First-principles data

HSE06 predicts that a Ba₄PbAt₄(110) slab in C2/m, No. 12 (9.6 Å slab) has a calculated energy gap of 0.83 eV.
HISS+SOC gives the (100) surface of Au2SnBi in Pmmn (4.4 Å film) a calculated energy gap of 0.00 eV.
HSE06 gives the (010) surface of SrNiF4 in Cmc21 (7.2 Å film) (remark: not the ground state) a calculated energy gap of 5.74 eV.
GGA-PBEsol predicts that a Zn₆S₅Se(101̄0) slab in P31m, No. 157 (11.4 Å slab) has a calculated energy gap of 2.41 eV.
HSE06 predicts that a ScBiO₄(001) slab in P2/c, No. 13 (5.3 Å slab) has a calculated energy gap of 2.40 eV.
HSE06 predicts that a RuCo₂Ni(112̄0) slab in R3m, No. 160 (3.8 Å slab) has a calculated energy gap of 0.00 eV.
GGA-PBEsol gives a RhCu₂In(100) slab in I4̄m2, No. 119 (7.8 Å slab) a calculated energy gap of 0.00 eV.
r²SCAN gives CoPtCu₂ in I4̄m2, No. 119 a calculated energy gap of 0.00 eV.
GGA-PBEsol gives MoRh₃Zn₂ in P4/mmm, No. 123 a calculated energy gap of 0.00 eV.
HSEsol predicts that a Sr₂SnS₃(001) slab in C2/c, No. 15 (15.9 Å slab) has a calculated energy gap of 2.48 eV.
HSE06 gives a Hf₃CoGe₂(001) slab in Pnma, No. 62 (15.4 Å slab) a calculated energy gap of 0.00 eV.
PBEsol+U gives PbTa₂V₂O₁₁ in R3̄m, No. 166 a calculated energy gap of 2.76 eV. When PbTa2V2O11 (Cm) is measured, the band gap is 2.24 eV (powder, UV-vis diffuse reflectance).